DFT results

When ordered Zr₀.₅Ti₀.₅Te₂ (P2/m, no. 10) is calculated with r2SCAN+D3(BJ), the volume is 28.8 Å³ per atom. When ZrGe (F4̄3m, no. 216) is calculated with DFT-PBEsol, the volume is 27.8 Å³ per atom. When InAl₄P₃As₂ (R3m, no. 160) (pressure: 4.5 GPa) is calculated with PET-OMAD-S+D3(BJ) (machine-learned potential), the volume is 20.7 Å³ per atom. When Zr₂MgIn (Cmmm, no. 65) is calculated with revTPSS, the volume is 21.5 Å³ per atom. We ran WC on Lu₂N (P3̄m1, no. 164) and found that its volume is 18.3 Å³ per atom. We ran DFT-r2SCAN on Ti₂PtPdGa₂ (P6̄m2, no. 187) and found that its volume is 15.2 Å³ per atom. We ran DFT-PBEsol on Ba2MgS3 (Immm) and found that its volume is 26.9 Å³ per atom. When La2CoSn (R3m) is calculated with PET-OMat-S (machine-learned potential), the volume is 26.2 Å³ per atom. We ran DFT-PBEsol on LaTiZnGe2 (I-4m2) and found that its volume is 19.6 Å³ per atom. We ran DFT-r2SCAN on IrCoCu2Al4 (Cmm2) and found that its volume is 12.8 Å³ per atom. We ran DFT-HSE06 on NaCa₂SbO (P4/mmm, no. 123) and found that its volume is 21.3 Å³ per atom. We ran DFT-PBEsol on LaCuGe (P6̄m2, no. 187) and found that its volume is 21.3 Å³ per atom. We ran DFT-HSE06 on Ta6W4CuRh (I4/mmm) and found that its volume is 16.4 Å³ per atom. When CoBiS (Pmn2₁, no. 31) (biaxially strained by +1.5% in the (010) plane) is calculated with DFT-HSE06, the volume is 18.5 Å³ per atom. When GdYIr₃Ga (R3m, no. 160) is calculated with SevenNet-l3i5 (machine-learned potential), the volume is 18.3 Å³ per atom. We ran DFT-r2SCAN on Cs₂Ta₂TeSSe₄ (P1, no. 1) and found that its volume is 32.4 Å³ per atom. When Sn₂TeSe₄S₂ (C2, no. 5) is calculated with PET-OMat-S+D3(BJ) (machine-learned potential), the volume is 25.1 Å³ per atom. When GeSnSTe (C2/m, no. 12) is calculated with DFT-PBEsol, the volume is 24.6 Å³ per atom. When In₆WO₁₂ (R3̄, no. 148) (-2.4% uniaxial strain parallel to [0001]) is calculated with DFT-PBEsol, the volume is 12.2 Å³ per atom. When unstrained In6WO12 (R-3) is measured, the volume is 12.19 Å³/atom (diffraction). When w-BN (P6₃mc, no. 186) (+2.4% uniaxial strain parallel to [11̄00]) is calculated with DFT-PBEsol, the volume is 6.0 Å³ per atom. In the lab, unstrained BN (F-43m) shows a volume of 5.91 Å³/atom (diffraction). We ran PET-MAD-S 1.6 (machine-learned potential) on SrMgZn2Si2 (C2/m) and found that its volume is 20.2 Å³ per atom. When TiMnRhSn (F4̄3m, no. 216) is calculated with HSEsol, the volume is 14.2 Å³ per atom. When Cd₅Cu (Pmmm, no. 47) is calculated with DFT-r2SCAN, the volume is 19.7 Å³ per atom. We ran optB86b-vdW on PtAl₅ (C2/m, no. 12) and found that its volume is 15.6 Å³ per atom.